Simulation summary

Q: What does r2SCAN meta-GGA give for ZrMgP (P4/nmm)?
A: The formation energy is -0.82 eV per atom.

Q: What does r2SCAN meta-GGA give for Sn2Zn2Ba (P4/nmm)?
A: The nearest neighbours (Zn–Sn) is 2.68 Å and the nearest neighbours (Ba–Sn) is 3.61 Å.

Task: estimate the r2SCAN+U result for VMgLa2O6 (P21/c).
Answer: electrons per atom (filled shells, La 5d) 1.1, band centre from the valence band top (filled shells, La 5d) -3.96 eV, electrons per atom (filled shells, La 4f) 0.2, band centre from the valence band top (filled shells, La 4f) -2.97 eV, electrons per atom (filled shells, V 3d) 2.9 and band centre from the valence band top (filled shells, V 3d) -3.66 eV

Q: What does r2SCAN meta-GGA give for ZrAu (P4/nmm)?
A: The colour CIELAB (L*) is 79, the colour CIELAB (a*) is -2, the colour CIELAB (b*) is -2 and the colour CIELAB (C*) is 3.

Task: estimate the r2SCAN+rVV10 result for Tl6SeS2 (P31m).
Answer: energy above hull 0.0 meV/atom, cohesive energy 2.98 eV/atom, density 8.58 g/cm³ and formation energy with spin-orbit coupling -0.355 eV/atom

Q: What does HSE06 hybrid DFT give for FePO4 (I-4)?
A: The sizes of the largest moments within atomic spheres (Fe) is 3.90 μB and the sizes of the largest moments within atomic spheres (O) is 0.11 μB.
Measurements on FePO4 (Pnma) find an ordered moment of 4.15 μB (for Fe, at 2 K, by neutron diffraction, on a powder).

Task: estimate the r2SCAN meta-GGA result for Hf2ON2 (P1).
Answer: hole mass (at 15° from [011]) 2.0 m_e, hole mass (at 18° from [110]) 2.5 m_e and hole mass (at 16° from [101]) 3.9 m_e

Q: What does r2SCAN meta-GGA give for Zn13Rb (Fm-3c)?
A: The states at the Fermi level is 0.14 per eV per atom.

Task: estimate the r2SCAN+rVV10 shifted to the HSE06 gap result for HfHSBr (R3m).
Answer: refractive index at 589 nm (across c) 2.79 and refractive index at 589 nm (along c) 2.53

Q: What does r2SCAN meta-GGA give for Pu2TlF7 (Cmmm)?
A: The volume is 19.8 Å³ per atom.

Task: estimate the r2SCAN+U result for Sr3Sn2MoO9 (C2/m).
Answer: electrons per atom (filled shells, O 2p) 5.2 and band centre from the valence band top (filled shells, O 2p) -3.52 eV

Task: estimate the r2SCAN meta-GGA result for Al3Cu2IrZr2Hf (Amm2).
Answer: mean Bader basin volume (Hf) 15.0 Å³, mean Bader basin volume (Zr) 14.8 Å³, mean Bader basin volume (Ir) 33.2 Å³, mean Bader basin volume (Cu) 22.9 Å³ and mean Bader basin volume (Al) 9.0 Å³

Task: estimate the r2SCAN meta-GGA result for ZnMgRbF6 (Imma).
Answer: formation energy -2.83 eV per atom

Q: What does r2SCAN meta-GGA give for SrPt2In3 (Cmcm)?
A: The states at the Fermi level per eV per atom of its element (Sr 4d) is 0.31, the states at the Fermi level per eV per atom of its element (Pt 5d) is 0.26, the states at the Fermi level per eV per atom of its element (In 5s) is 0.048 and the states at the Fermi level per eV per atom of its element (In 5p) is 0.34.

Task: estimate the r2SCAN meta-GGA result for TiNpNa2O6 (P4mm).
Answer: energy above hull 69 meV/atom, cohesive energy 5.63 eV/atom, density 5.38 g/cm³ and formation energy with spin-orbit coupling -2.839 eV/atom

Q: What does HSE06 hybrid DFT give for CsAg5Te3 (P42/mnm)?
A: The calculated least direct gap is 0.52 eV.

Q: What does r2SCAN meta-GGA give for PbCuAsS3 (Pmn21)?
A: The gap slope with pressure is 9.6 meV/GPa, the calculated gap slope with log volume is -0.28 eV, the calculated least direct gap slope with log volume is 0.09 eV and the hydrostatic bulk modulus is 29.1 GPa.

Task: estimate the r2SCAN meta-GGA result for Zn5Zr4Y (P4/mmm).
Answer: interband ε2 (3 eV) 15 and interband ε2 (5 eV) 6.3

Q: What does r2SCAN+rVV10 give for RhSbTe4 (P2/m)?
A: The permittivity at 633 nm (ε1) is -1.7 and the permittivity at 633 nm (ε2) is 33.

Task: estimate the r2SCAN meta-GGA result for Sn4In3 (I4/mmm).
Answer: states at the Fermi level per eV per atom of its element (In 5s) 0.13, states at the Fermi level per eV per atom of its element (In 5p) 0.30, states at the Fermi level per eV per atom of its element (Sn 5s) 0.089 and states at the Fermi level per eV per atom of its element (Sn 5p) 0.40

Task: estimate the r2SCAN+rVV10 result for Bi2Sn6Pd (P-62m).
Answer: states at the Fermi level 0.41 per eV per atom

Q: What does r2SCAN+SOC give for Rh4NiFe3 (Pmmm)?
A: The orbital moments (spins along c, Ni) is 0.078 μB and the orbital moments (spins along b, Ni) is 0.095 μB.

Q: What does r2SCAN meta-GGA give for BaMg2Ag (R3m)?
A: The plasma frequency is 4.30 eV, the rms Fermi velocity is 6.28 ×10⁵ m/s, the resistivity times mean free path is 19.1 ×10⁻¹⁶ Ω m², the lowest plasma frequency is 2.82 eV, the highest plasma frequency is 4.88 eV and the resistivity times mean free path along best axis is 15.9 ×10⁻¹⁶ Ω m².

Task: estimate the r2SCAN meta-GGA result for RhFeS4 (P21/c).
Answer: states at the Fermi level per eV per atom of its element (Fe 3d) 0.82, states at the Fermi level per eV per atom of its element (Rh 4d) 0.66 and states at the Fermi level per eV per atom of its element (S 3p) 0.25